First-principles data

We ran optB88-vdW on a freestanding sheet of rhombohedral SbAt3 (space group #148) (2 layers) and found that its computed minimum direct band gap is 1.628 eV.
When orthorhombic beryllium cadmium oxide BeCd2O3 (110) (space group #36) (10.0 Å film) is calculated with r²SCAN, the computed minimum direct band gap is 0.759 eV.
When a (001)-oriented film of copper bismuth oxide CuBiO3 (about 13 Å thick (on the ordered crystal's own axes), with As for the outermost Bi) is calculated with HSE, the computed minimum direct band gap is 1.847 eV.
We ran HISS on trigonal Li2Nb2Se3S (11-20) (space group #156) (8.6 Å film) and found that its computed minimum direct band gap is 0.690 eV.
When GeP (C2/m) is measured, the band gap is 0.9 eV. We ran HSE06+D3(BJ) on GeP (space group R3m) (remark: doubtful) and found that its computed minimum direct band gap is 1.715 eV.
When pseudo-scheelite CsO4I (001) (14.4 Å film) is calculated with HSE03+SOC, the computed minimum direct band gap is 4.612 eV.
When rhombohedral lutetium copper oxide LuCuO2 (space group #166) is calculated with GGA-PBEsol, the computed minimum direct band gap is 2.666 eV.
When hexagonal YScCTe (11-20) (space group #186) (5.5 Å film) is calculated with GAM, the computed minimum direct band gap is 0.450 eV.
When monoclinic Sc4GeO8 (100) (space group #12) (5.0 Å film) is calculated with vdW-DF3-opt2, the computed minimum direct band gap is 2.940 eV.
When tetragonal zinc hafnium nitride ZnHfN2 (110) (space group #122) (5.0 Å film) is calculated with HSE, the computed minimum direct band gap is 2.221 eV.
We ran r²SCAN on tetragonal ordered Hg0.4Zn0.6Te (100) (space group #119) (4.4 Å film) and found that its computed minimum direct band gap is 1.785 eV.
We ran HISS on the (110) surface plane of tetragonal silver aluminium oxide (AgAlO2) (space group #122) (10.5 Å film) and found that its computed minimum direct band gap is 3.357 eV.